GFN1-xTB (tight binding) run on monoclinic molybdenum sulfoselenide (space group C2/m, no. 12), -1% biaxial strain in the (100) plane (remark: doubtful: it relaxed to a cell whose proportions differ from the given one's by over 8%) finished: V/N = 18.7 Å³/atom
MACE-MPA-0+D3(BJ) (machine-learned potential) run on SnSi3O8 (space group R3m) finished: V/N = 19.6 Å³/atom
PET-MAD-S 1.6 (machine-learned potential) run on orthorhombic barium titanium oxide (space group Amm2, no. 38) finished: V/N = 13.0 Å³/atom [experiment: volume = 12.85 Å³/atom (diffraction)]
SevenNet-l3i5 (machine-learned potential) run on CoAgCu4 (space group Pm) finished: V/N = 12.8 Å³/atom
PET-OMat-S (machine-learned potential) run on orthorhombic In₄NAs₃ (space group Amm2, no. 38) finished: V/N = 25.8 Å³/atom
LDA run on zircon-type scandium orthophosphate (space group I4₁/amd, no. 141) finished: V/N = 10.1 Å³/atom [experiment: volume = 10.43 Å³/atom (diffraction)]
LDA run on cubic Sn₃P₂ (space group Pn3̄m, no. 224) finished: V/N = 26.9 Å³/atom
GFN1-xTB (tight binding) run on monoclinic W₄Se₇Te (space group Cm, no. 8), -2.4% biaxial strain in the (100) plane finished: V/N = 18.1 Å³/atom
PET-OMat-S (machine-learned potential) run on hexagonal ThCu₂H₂ (space group P6/mmm, no. 191) finished: V/N = 12.1 Å³/atom
PET-OMat-S (machine-learned potential) run on hexagonal lithium monoboride (space group P6₃/mmc, no. 194) finished: V/N = 10.9 Å³/atom
PET-OMAD-S (machine-learned potential) run on C14 YOs₂, -1.5% biaxial strain in the (0001) plane finished: V/N = 17.3 Å³/atom
SevenNet-0 (machine-learned potential) run on monoclinic MgZn₆O₇ (space group Cm, no. 8), +0.5% biaxial strain in the (001) plane finished: V/N = 12.4 Å³/atom